DFT results

rutile MnF2 (P42/mnm); PBEsol+U; maximum spin magnetic moment on a single atom: 4.675 μB; vs experiment: ordered moment 5.12 μB (for Mn, neutron powder diffraction)
TaNbSe2Te2 (Cm), sheet, 1 layer; PBE+D3(BJ); formation energy from the elements: -0.5 eV per atom
fluorite-type LaH2, neutral hydrogen interstitial (H_i), supercell size: 48 atoms, chemical potential limit: H-rich; PET-OMat-S (machine-learned potential); E_f: -0.5 eV
SnGe2O6 (C2/c), (001)-oriented surface, d_slab = 5.3 Å; HSE06@PBE; computed smallest valence-to-conduction band gap at the same k-point: 3.085 eV
hexagonal FeGe (P6/mmm), (10-10)-oriented surface, d_slab = 15.8 Å; PBE; magnetic moment per atom: 0.8 μB/atom
face-centered cubic Mg, (311)-oriented surface, d_slab = 8.1 Å; r2SCAN+D4; surface energy: 0.8 J/m²; vs experiment: Mg (P63/mmc): mean surface energy 0.79 J/m²
Bi2Sb4Te9 (C2/m), 2D sheet, 2L; PBE+D3(BJ); conduction-band effective mass: 0.09 m_e
MoSeTe (P-6m2), bromine substituting for selenium (BrSe), 1 out of 8; B3LYP (remark: doubtful); net spin magnetic moment per cell: 1 μB
NaGdO2 (I4_1/amd), (001)-oriented surface, d_slab = 8.0 Å; PBE; maximum spin magnetic moment on a single atom: 6.768 μB
NaLiNb2O6 (R3), neutral Na interstitial, 40-atom cell, from the pure elements; PBEsol (remark: doubtful: it includes the strain energy of another functional's geometry); E_f: 0.5 eV
WGeSi (Cmcm), (001) surface, 7.0 Å film; r²SCAN; work function: 4.4 eV
Cs2ZnCl4 (P21/m); PBEsol; conduction-band effective mass: 0.43 m_e
InAlPSb (R3m), (11-20) surface, 10.7 Å film; PBEsol+D3(BJ); computed electronic band gap: 0.8 eV
Rh2O3(II)-type Al2O3, (100)-oriented surface, d_slab = 10.6 Å; r²SCAN; computed electronic band gap: 4.7 eV; vs experiment: bulk Al2O3 (α, R-3c): band gap 8.8 eV (direct)
KHg2 (Imma), (110) surface, 9.0 Å film; revPBE; computed electronic band gap: 0.0 eV; vs experiment: bulk KHg2 (Imma): band gap 0 eV (a metal, no gap)
GeSiO4 (Pmn21), (100) surface, 8.4 Å film; PBEsol; mean distance to the closest neighbouring atom: 1.754 Å; separation of the film's two opposite outermost atomic planes: 7.552 Å; separation of the closest pair of atoms: 1.660 Å